Calculated properties

[LAK] TiV2NbSe8 (Cmm2): electronic DOS in a window of about ±0.4 eV centered on the Fermi energy = 0.466 states/eV per atom, spin polarization near the Fermi level = 72.34 %, largest single-site spin moment (m_max) = 1.629 μB
[DFT (PBE)] L10 PdFe, AFM, alternating (100) planes: electronic DOS in a window of about ±0.4 eV centered on the Fermi energy = 1.045 states/eV per atom, largest single-site spin moment (m_max) = 2.842 μB; vs expt.: PdFe (P4/mmm): ordered moment 3.01 μB (for Fe, extrapolated from room temperature to 0 K, by neutron diffraction)
[DFT (PBE)] orthorhombic TaTi3O8 (Immm, orthorhombic) (remark: doubtful): electronic DOS in a window of about ±0.4 eV centered on the Fermi energy = 0.354 states/eV per atom, spin polarization near the Fermi level = 40.73 %
[DFT (PBE)] tetragonal NiCo2RuSi8 (P4/mmm, tetragonal), at p = 4 GPa: electronic DOS in a window of about ±0.4 eV centered on the Fermi energy = 0.343 states/eV per atom
[DFT (PBEsol)] rhombohedral FeS (R-3m, rhombohedral): electronic DOS in a window of about ±0.4 eV centered on the Fermi energy = 0.668 states/eV per atom, largest single-site spin moment (m_max) = 2.651 μB; vs expt.: FeS (hexagonal): ordered moment 4 μB (for Fe, neutron diffraction)
[LDA (VWN)] hexagonal TiP (P63/mmc, hexagonal): electronic DOS in a window of about ±0.4 eV centered on the Fermi energy = 0.876 states/eV per atom, largest single-site spin moment (m_max) = 0.000 μB
[DFT (PBEsol)] NaCl-type LaSb: electronic DOS in a window of about ±0.4 eV centered on the Fermi energy = 0.205 states/eV per atom
[DFT-LDA] tetragonal Ni4ZrAs2 (P42/mnm, tetragonal), +2% isotropic strain within the (001) plane: electronic DOS in a window of about ±0.4 eV centered on the Fermi energy = 0.752 states/eV per atom
[PBEsol+SOC] hexagonal SnLiSr (P63/mmc, hexagonal), +1% isotropic strain within the (0001) plane (remark: doubtful): electronic DOS in a window of about ±0.4 eV centered on the Fermi energy = 0.219 states/eV per atom
[DFT (PBE)] filled skutterudite LaOs4P12 (Im-3) (remark: doubtful): electronic DOS in a window of about ±0.4 eV centered on the Fermi energy = 0.233 states/eV per atom
[r2SCAN+D3(BJ)] orthorhombic ScB5P6 (Amm2, orthorhombic): electronic DOS in a window of about ±0.4 eV centered on the Fermi energy = 0.188 states/eV per atom
[PW91] VAl5 (R-3c) (remark: doubtful: the average over energy may be far from the value at the Fermi level itself, and can even change the other way): electronic DOS in a window of about ±0.4 eV centered on the Fermi energy = 0.388 states/eV per atom